C3 Pb4 Si1 (P3m1, trigonal) was studied in rev-vdW-DF2, where its N(E) within ~0.2 eV of E$_F$ equals 0.327 states/eV per atom.
BiFeO$_3$ (bismuth ferrite) (R3c, rhombohedral) (-1% equibiaxial strain in (0001)) was studied in DFT (LDA) (remark: not the ground state), where its magnetization M equals 0.61 μ_B/atom. Experimentally, BiFeO3 (perovskite) has a saturation moment per atom of 0.01 μB (in a saturating field, 5 K, weak ferromagnetism of canted antiferromagnet, epitaxial film, SQUID magnetometry).
Within DFT-PBE, HFeSe2 (Pnnm) (+1% biaxial strain in the (001) plane) is found to have an a-axis lattice constant of 5.332 Å, a unit-cell parameter b of 5.966 Å, a cell length c of 3.648 Å, a ρ$_{calc}$ of 6.147 g cm⁻³, an average nearest-neighbor distance of 1.893 Å and a minimum first-shell distance around Fe of 2.410 Å.
δ-Ni$_2$Al$_3$ was studied in vdW-DF-cx, where its calculated band gap E$_g$ equals 0.00 eV.
Within DFT-PBE, W3VS7Se (P3m1) (+1% biaxial strain in the (0001) plane) is found to have a N(E) within ~0.4 eV of E$_F$ of 0.162 states/eV per atom, a spin polarization ratio near the Fermi energy of -29.71 % and a largest on-site spin moment of 0.980 μ_B.
C2 Si1 V1 (P6$_3$mc, hexagonal) was studied in AM05, where its N(E) within ~0.2 eV of E$_F$ equals 0.542 states/eV per atom.
Co1 Cu1 (P6$_3$/mmc, hexagonal) was studied in DFT (r2SCAN), where its magnetization M equals 0.90 μ_B/atom.
Cr1 Mn3 Zn4 (P4/mmm, tetragonal) was studied in DFT-PBEsol (remark: not the ground state), where its largest on-site spin moment equals 2.906 μ_B.
Ni1 Pt1 (P$\bar{6}$m2, hexagonal) was studied in LDA (VWN), where its magnetization M equals 0.52 μ_B/atom. When Ni0.5Pt0.5 (alloy, Fm-3m) is measured, the saturation moment per atom is 0.22 μB (average moment per atom).
Within SevenNet-0 (machine-learned potential), chalcopyrite magnesium silicon nitride is found to have a V/N of 10.8 Å^3/atom.
Within r2SCAN+D3(BJ), gamma-copper(I) iodide (F$\bar{4}$3m, cubic) is found to have an energy difference ΔE with respect to the P$\bar{3}$m1 phase of 5.93 meV atom⁻¹.
Within DFT-PBEsol, Al3 Ga2 N7 Sc2 (Cm, monoclinic) (-3.6% (001) biaxial strain, out-of-plane dimension fixed) is found to have a calculated min. direct gap of 2.348 eV.
Within DFT (r2SCAN), Zr2Fe3Ge (P63/mmc) (-1.2% biaxial strain in the (0001) plane) (remark: doubtful) is found to have an energy difference ΔE with respect to the unstrained lattice of 4.741 meV atom⁻¹ and an average in-plane stress (tensile positive) of -4.226 GPa.
Within DFT (LDA), Sc3YB2N6 (Cm) (-3% biaxial strain in the (100) plane) is found to have a m$_e$* of 1.06 m_e.
Ge4S2SeTe (Pm) (+2% biaxial strain in the (001) plane) was studied in rev-vdW-DF2, where its m$_e$* equals 0.24 m_e.
Bi$_2$Sr$_2$CaCu$_2$O$_8$ (Bi2212) (I4/mmm, tetragonal) (under an applied pressure of 4.5 GPa) was studied in PBE+D3(BJ) (remark: doubtful), where its N(E) within ~0.4 eV of E$_F$ equals 0.162 states/eV per atom.